First-principles data

monoclinic HfVO₄ (space group #7), -3% biaxial strain in the (001) plane by PET-OMat-S (machine-learned potential) → average volume per atom 10.6 Å^3/atom
RbGdPdO3 (space group C2/m) by PBE+U → average volume per atom 16.5 Å^3/atom
HfNiSi (space group F-43m), +1.5% uniaxial strain along [001] by PET-OMat-S (machine-learned potential) → average volume per atom 16.1 Å^3/atom
orthorhombic Mg₇S₆Se (space group #44) by DFT-LDA → average volume per atom 22.9 Å^3/atom
tetragonal W₃MoO₁₂ (space group #99), +0.8% biaxial strain in the (001) plane by DFT (PBE) → average volume per atom 14.5 Å^3/atom
orthorhombic perovskite BaTiO₃ by PET-MAD-S 1.6 (machine-learned potential) → average volume per atom 13.0 Å^3/atom [observed: volume = 12.87 Å³/atom (diffraction)]
Cd (space group Fm-3m), at 8 GPa by WC → average volume per atom 18.9 Å^3/atom [observed: Cd (P63/mmc) at ambient pressure: volume = 21.59 Å³/atom (diffraction)]
tetragonal TiO₂ (space group #137) by DFT (PBE) → average volume per atom 10.2 Å^3/atom [observed: TiO2 (P42/mnm): volume = 10.39 Å³/atom (diffraction)]
w-BN (space group P63mc), -1.2% biaxial strain in the (0001) plane by non-SCC DFTB (tight binding) → average volume per atom 6.2 Å^3/atom [observed: unstrained BN (F-43m): volume = 5.91 Å³/atom (diffraction)]
monoclinic K₄RuIrO₆ (space group #5) by DFT (PBE) → average volume per atom 14.4 Å^3/atom
orthorhombic ZrTi₃O₈ (space group #65) by MACE-MPA-0 (machine-learned potential) → average volume per atom 11.3 Å^3/atom
33R-SiC by DFT (PBEsol) → average volume per atom 10.5 Å^3/atom [observed: SiC (P3m1): volume = 10.34 Å³/atom (diffraction)]
pyrochlore In₂Ge₂O₇, at 4.5 GPa by RPBE → average volume per atom 10.9 Å^3/atom [observed: In2Ge2O7 (C2/m) at ambient pressure: volume = 12.54 Å³/atom (diffraction)]
rhombohedral VNbSiN (space group #160), at 6 GPa by DFT (PBEsol) → average volume per atom 12.0 Å^3/atom
monoclinic B₃AlAs₂Bi₂ (space group #8) by DFT (PBE) → average volume per atom 19.6 Å^3/atom
orthorhombic Mg₃SSeTe (space group #44) by DFT (PBE) → average volume per atom 27.8 Å^3/atom
rhombohedral HgZnSSe (space group #160) by MACE-MPA-0 (machine-learned potential) → average volume per atom 25.3 Å^3/atom
AlB7N8 (space group Fmm2), at 1 GPa by PET-OMAD-S+D3(BJ) (machine-learned potential) → average volume per atom 8.9 Å^3/atom
tetragonal Ta₃Ga₂ (space group #127) by PET-OMat-S (machine-learned potential) → average volume per atom 16.7 Å^3/atom
rhombohedral SrSc₂ZrO₆ (space group #155) by DFT (PBE) → average volume per atom 13.0 Å^3/atom
trigonal In₃Al₂BN₆ (space group #157), +0.5% uniaxial strain along [0001] by DFT (PBE) → average volume per atom 12.3 Å^3/atom
tetragonal Mo₄FeCoB₄ (space group #83), -1% biaxial strain in the (110) plane by DFT (PBE) → average volume per atom 10.3 Å^3/atom
hexagonal Rh₅B₄ (space group #194) by DFT (PBEsol) → average volume per atom 10.7 Å^3/atom [observed: volume = 10.72 Å³/atom (diffraction)]
wurtzite GaP, +2.4% uniaxial strain along [11-20] by GFN1-xTB (tight binding) → average volume per atom 22.8 Å^3/atom [observed: unstrained GaP (F-43m): volume = 20.24 Å³/atom (diffraction)]